Formula; Symmetry; Case; Functional; Net magnetic moment [μB/atom]; experiment
chromium diantimonide; Pnnm; -; DFT-LDA; 0.67; CrSb2 (I4/mcm): saturation moment per atom 0.4 μB (saturation moment)
FeCo2Ni; P2/m; on the lattice of FeCo2Pd; DFT (PBEsol); 1.68; -
FeCoMn2; Fm-3m; -; revPBE; 1.77; -
BaMnGe2; I4/mmm; -; DFT (PBEsol); 0.00; -